Simulation summary

Q: What does BEEF-vdW give for WTa3As4 [C2, no. 5]?
A: The mean atomic volume is 17.4 Å^3/atom.

Q: What does LDA give for AuIr3 [Cmmm, no. 65]?
A: The mean atomic volume is 14.5 Å^3/atom.

Q: What does PBEsol+DMFT give for Ti2Ta4C3 [P31m, no. 157]?
A: The largest screened d-shell local moment in the paramagnetic phase is 0.118 μ_B, the max. instantaneous d moment is 1.537 μ_B and the quasiparticle mass enhancement factor m*/mb is 1.042.

Task: estimate the r²SCAN+D3(BJ) result for N [P42/mnm] (at 3 GPa).
Answer: computed smallest direct gap 7.158 eV
As measured, N2 (Pa-3) has an optical gap of 8.5 eV (film, 6 K, VUV absorption).